1. HfSiO$_{4}$ (hafnium silicate) [I4$_{1}$/amd, No. 141], shear strain of +4.5% between the [110] and [001] directions: r²SCAN lowest optical phonon at the zone centre (negative if imaginary) 144.6 cm⁻¹, mean lattice thermal conductivity at 300 K 17.88 W/(m K), lattice thermal conductivity across the c axis at 300 K 17.37 W/(m K), lattice thermal conductivity along the c axis at 300 K 18.91 W/(m K), mean lattice thermal conductivity at 300 K with a single isotope of each element 17.99 W/(m K); vs lab value: unstrained HfSiO4 (I41/amd): thermal conductivity = 11 W/(m K) (polycrystal, 295 K)
2. SrMgS$_{2}$O$_{8}$ [R$\bar{3}$, No. 148]: r²SCAN (remark: doubtful: two programs disagree under PBEsol) mean lattice thermal conductivity at 300 K 2.175 W/(m K), lattice thermal conductivity across the c axis at 300 K 2.472 W/(m K), lattice thermal conductivity along the c axis at 300 K 1.581 W/(m K), mean lattice thermal conductivity at 300 K with a single isotope of each element 2.183 W/(m K)
3. Hf$_{3}$Ti$_{2}$In [Cmmm, No. 65], at 1.5 gigapascals: r²SCAN lowest optical phonon at the zone centre (negative if imaginary) 100.2 cm⁻¹
4. ScGaAl$_{2}$N$_{4}$ [P3m1, No. 156]: r²SCAN mean electron effective mass 0.96 m_e
5. Pd (palladium) [Fm$\bar{3}$m, No. 225], uniaxial [111] strain of +1.6%, laterally clamped: r²SCAN-L density of states within about 0.2 eV of the Fermi level 2.338 states/eV per atom, mean Fermi velocity 2.699 10⁵ m/s, Drude plasma energy (mean over directions) 6.910 eV, Drude plasma energy (in the basal plane) 7.007 eV, Drude plasma energy (along c) 6.713 eV, resistivity times mean free path, ρλ (mean over directions) 4.572 10⁻¹⁶ Ω m²; vs lab value: unstrained Pd (Fm-3m): plasma energy = 5.5 eV, plasma energy = 6.5 eV (crystalline, Drude range up to 0.16 eV, damping 0.16 eV, optical), plasma energy = 5.67 eV (from infrared Drude fit, optical)
6. NbZr$_{3}$Ti$_{2}$N$_{6}$ [P$\bar{3}$m1, No. 164]: r²SCAN formation energy -1.77 eV/atom
7. LaGaSeS [Pm, No. 6]: r²SCAN+D3(BJ) computed band gap 0.88 eV
8. SnGe$_{3}$S$_{4}$ [P3m1, No. 156]: r²SCAN+rVV10 (remark: doubtful: it relaxed to a cell whose proportions differ from the given one's by over 8%; without LO-TO splitting) highest zone-center phonon frequency 357 cm-1
9. InGa$_{3}$NSb$_{3}$ [P3m1, No. 156]: HISS computed band gap 0.00 eV
10. Nb6Al2InC3 [Cm]: GGA-PBEsol formation energy -0.55 eV/atom
11. Ba2Ga2TaNbO10 [P-1], +1.2% biaxial strain in the (001) plane: GGA-PBEsol volume 14.5 Å³/atom
12. BaMgAl$_{3}$ [I$\bar{4}$m2, No. 119]: r²SCAN volume 25.2 Å³/atom
13. Ag$_{2}$HgSnSe$_{3}$S [Cm, No. 8]: HSE volume 27.4 Å³/atom
14. Ti$_{3}$MgC [Pm$\bar{3}$m, No. 221], with the lattice vectors of Ti$_{3}$AlC: HSE density of states within about 0.2 eV of the Fermi level 0.370 states/eV per atom
15. Pt2AuZn3 [P4/mmm]: HSE volume 14.9 Å³/atom
16. Sc3Ti3W2Zn4 [I4/mmm]: LDA density of states within about 0.4 eV of the Fermi level 1.067 states/eV per atom, spin polarisation near the Fermi level -0.14 %, largest spin moment on one atom 0.277 μB